When Zr4CN3 (P2/m, no. 10) is calculated with DFT (r2SCAN), the average volume per atom is 12.3 Å³ per atom. We ran WC on L12 CrPt3 and found that its average volume per atom is 14.5 Å³ per atom. Experiment gives it a volume of 14.52 Å³/atom (diffraction). When Fe3Si (Fm-3m) is calculated with PET-OMat-S (machine-learned potential), the average volume per atom is 10.9 Å³ per atom. As measured, it has a volume of 11.34 Å³/atom (diffraction). We ran DFT (r2SCAN) on Sr4Te3 (R-3m, no. 166) (P = 0.5 GPa) and found that its average volume per atom is 40.7 Å³ per atom.